tetragonal ScTaGe (space group I4/mmm)
functional: r2SCAN
ρ: 8.74 g/cm³
energy relative to the most stable decomposition products: 23 meV atom⁻¹
cohesive energy: 5.93 eV/atom
DOS at the Fermi level: 0.67 per eV per atom

ZrO2 (space group P42/nmc), (102) surface
functional: r2SCAN
surface energy σ: 1.24 J/m2
experiment: ZrO2 (tetragonal, P42/nmc): mean surface energy = 0.9 J/m² (nanostructure, surface enthalpy, nanocrystalline samples, area from XRD crystallite size, oxide melt solution calorimetry)

ScTi2GeN2 (space group P63mc), (10-10) surface
functional: RPBE
H adsorption energy (RPBE): -0.35 eV

orthorhombic ZnTa$_2$O$_6$ (space group Pbcn), point defect V$_\text{O}^{0}$, O-rich conditions
functional: r2SCAN
E$_f$: 6.14 eV

SiTe2 (space group I41/a)
functional: r2SCAN+rVV10
shear modulus G: 2 GPa
modulus of elasticity in tension: 6 GPa

Sb2TeSe2 (space group R3m), (11-20) surface
functional: r2SCAN+rVV10
surface energy σ: 0.48 J/m2

orthorhombic Zr$_2$Mn$_2$FeSi (space group Cmcm)
functional: r2SCAN
net spin moment: 0.00 Bohr magnetons per atom

cubic K$_2$Mo$_3$Te$_4$ (space group Pm$\bar{3}$m)
functional: r2SCAN
bulk elastic modulus: 18 GPa

monoclinic ordered Mg$_{0.8}$Cd$_{0.2}$O (space group C2/m)
functional: G0W0 with the Bethe-Salpeter equation (from r2SCAN)
lowest zero-momentum exciton energy E$_X$ (G0W0/BSE): 5.45 eV
calculated exciton binding energy included in the optical gap: 0.51 eV

cubic Ru$_2$WAl (space group Fm$\bar{3}$m), (110)-oriented surface
functional: r2SCAN
workfunction: 4.89 eV

orthorhombic V$_2$O$_5$ (space group Pnma)
functional: HSE06+D3
net spin moment: 0.00 Bohr magnetons per atom

t-HfO$_2$
functional: HSE06
calculated smallest valence-to-conduction band separation at the same k-point: 6.45 eV
calculated SOC-corrected band gap: 6.37 eV
experiment: HfO2 (monoclinic, P21/c): smallest direct gap = 5.61 eV (powder, 300 K, diffuse reflectance); HfO2 (phase not stated): band gap = 5.8 eV

rhombohedral Mg$_2$Sc$_7$InTiTe$_{14}$Se$_2$ (space group R3m)
functional: r2SCAN
enthalpy of formation: -1.27 eV/atom

tetragonal Li$_2$BaAl$_2$O$_2$N$_2$ (space group P4/m)
functional: r2SCAN
shear modulus G: 69 GPa
modulus of elasticity in tension: 169 GPa

triclinic CaSc22TcSe24S24 (011) (space group P1, no. 1)
functional: r2SCAN
surface energy σ: 0.22 J/m2

orthorhombic LiOH·H$_2$O (space group C222$_1$), (011)-oriented surface
functional: r2SCAN+rVV10
surface energy σ: 0.46 J/m2

cubic MgTe (space group Pm$\bar{3}$n)
functional: r2SCAN
ρ: 3.02 g/cm³
energy relative to the most stable decomposition products: 113 meV atom⁻¹
cohesive energy: 2.94 eV/atom
experiment: MgTe (phase not stated): cohesive energy = 2.86 eV per atom (heats of formation); MgTe (β, wurtzite, P63mc): density = 3.81 g/cm³

cubic BaPd$_4$Ge$_{12}$ (space group Im$\bar{3}$)
functional: PBEsol
net spin moment: 0.00 Bohr magnetons per atom

tetragonal Y$_5$Ir$_3$ (space group P4/ncc)
functional: r2SCAN
net spin moment: 0.00 Bohr magnetons per atom

monoclinic ScTi$_5$N$_3$ (space group C2/m), (100)-oriented surface
functional: r2SCAN
surface energy σ: 1.68 J/m2

orthorhombic HfTaNbC$_3$ (space group Imm2)
functional: r2SCAN
net spin moment: 0.00 Bohr magnetons per atom

monoclinic NiSn (space group C2/m)
functional: r2SCAN
bulk elastic modulus: 129 GPa

Ag15GaBP15N32 (space group I-4)
functional: r2SCANh
calculated bandgap energy: 2.26 eV

orthorhombic B$_5$As$_3$S$_3$ (space group Pna2$_1$), (010)-oriented surface
functional: r2SCAN+rVV10
IP: 5.52 eV

orthorhombic Mg$_{12}$Ni$_{23}$VO$_{36}$ (space group Amm2)
functional: r2SCAN+U
calculated bandgap energy: 1.29 eV

trigonal Mo$_{19}$N$_{27}$ (space group P31m), (0001)-oriented surface, slab: large
functional: r2SCAN
F adsorption energy (r2SCAN): -1.57 eV

InAlSiTe4 (space group I222)
functional: r2SCAN+rVV10
bulk elastic modulus: 20 GPa

orthorhombic CsTi$_2$ZnBi$_5$ (space group Cmmm)
functional: r2SCAN+rVV10
ρ: 8.13 g/cm³
energy relative to the most stable decomposition products: 36 meV atom⁻¹
cohesive energy: 3.05 eV/atom
DOS at the Fermi level: 0.42 per eV per atom

Pt4InSb3 (space group P63/mmc), (10-10) surface, slab: large
functional: the study of adsorption in BEEF-vdW (on RPBE's structures)
BEEF-vdW ensemble spread of the H* binding energy: 0.12 eV
BEEF-vdW ensemble spread in ΔE$_{ads}$(CO): 0.15 eV
BEEF-vdW ensemble uncertainty in the adsorption energy difference between H and CO: 0.09 eV

triclinic GdBi$_{30}$CrSe$_{40}$S$_8$ (space group P1)
functional: r2SCAN+rVV10
remark: the magnetic order is undecided
net spin moment: 0.05 Bohr magnetons per atom

trigonal Tl$_6$W$_2$TeO$_{18}$ (space group P321)
functional: HSE06
calculated bandgap energy: 1.95 eV

monoclinic AgCuReCl$_6$ (space group P2$_1$)
functional: r2SCAN+rVV10
ρ: 4.67 g/cm³
energy relative to the most stable decomposition products: 33 meV atom⁻¹
cohesive energy: 3.37 eV/atom